Simulation summary

formula; symmetry; case; method; volume [Å³ per atom]; experimental value
orthorhombic HfTiB2; Pmc21; -; DFT (PBEsol); 12; -
hexagonal SrGe2; P6/mmm; -; DFT-LDA; 24; SrGe2 (P-3m1): volume 25.11 Å³/atom (diffraction)
orthorhombic YAlGe; Cmcm; -; DFT (PBE); 20; volume 20.31 Å³/atom (diffraction)
monoclinic SnPbSeTe; P2/m; superlattice with 1/1 periodicity; PET-OMAD-S (machine-learned potential); 30; -
orthorhombic Al2SbAs; Pmn21; superlattice with 2/2 periodicity; DFT (PBE); 27; -
SnPbSSe; P3m1; 1 + 1 superlattice; PET-MAD-S 1.6 (machine-learned potential); 29; -
CuAu-ordered Ga2PAs; P-4m2; -; PBEsol+D3(BJ); 21; -
tetragonal Li2Cu2TiS4; I-42m; superlattice with 1/1 periodicity; PET-OMAD-S (machine-learned potential); 17; -
monoclinic Cd2ZnHgS2Se2; Pm; superlattice with 1/1 periodicity; PET-OMat-S (machine-learned potential); 27; -
monoclinic MgPb2ZnTe4; Cm; -; PET-OMat-S (machine-learned potential); 35; -
rhombohedral NaLiTaNbO6; R3; superlattice with 1/1 periodicity; DFT-LDA; 11; -
tetragonal SrFeO2; P4/mmm; -; PET-OMat-S (machine-learned potential); 14; volume 13.84 Å³/atom (diffraction)
monoclinic RuRhCoNi; Pm; superlattice with 1/1 periodicity; PET-OMat-S (machine-learned potential); 13; -
trigonal CdHgSe2; P3m1; superlattice with 4/4 periodicity; PET-OMAD-S+D3(BJ) (machine-learned potential); 28; -
cubic SrHfO3; Pm-3m; -; DFT (PBEsol); 14; -
hexagonal SrTl2; P63/mmc; -; DFT (PBEsol); 30; volume 30.53 Å³/atom (diffraction)
fcc Al; -; -; r2SCAN+rVV10; 16; volume 16.41 Å³/atom (diffraction)
monoclinic AlGaB4N6; Pm; superlattice with 1/1 periodicity; r2SCAN meta-GGA; 8; -
hexagonal Fe2SbSe; P-6m2; -; DFT (PBEsol); 16; -
rhombohedral AlInGa2SbAs3; R3m; superlattice with 1/1 periodicity; DFT (PBE); 27; -
BaSrZn2N2F2; P21/m; 2 + 2 superlattice; DFT (PBE); 16; -
CdHg2Zn3Se6; Cm; -; r2SCAN meta-GGA; 26; -
tetragonal MgCdS2; I-42d; -; revPBE; 25; -
In2GaAlSb2As2; P-4m2; 4 + 4 superlattice; PET-MAD-S 1.6 (machine-learned potential); 29; -
monoclinic PdPtTe2; P21/m; -; PET-OMAD-S (machine-learned potential); 22; -
low-cristobalite GaPO4; -; -; MACE-MPA-0 (machine-learned potential); 16; volume 13.89 Å³/atom (diffraction)
trigonal Zr2SSeTe2; P3m1; -; PBE+D3(BJ); 26; -
Th2N2BrCl; P21/m; 2 + 2 superlattice; r2SCAN+SOC; 21; -
hexagonal NbMoSe4; P-6m2; -; GFN1-xTB (tight binding); 19; -
orthorhombic AgPt; Pmmn; superlattice with 2/2 periodicity; DFT (PBEsol); 16; -
paraelectric SbSI; -; -; r2SCAN+D3(BJ); 30; volume 29.73 Å³/atom (diffraction)
CsSnBrCl2 perovskite; P4/mmm; -; PET-MAD-S 1.6 (machine-learned potential); 36; -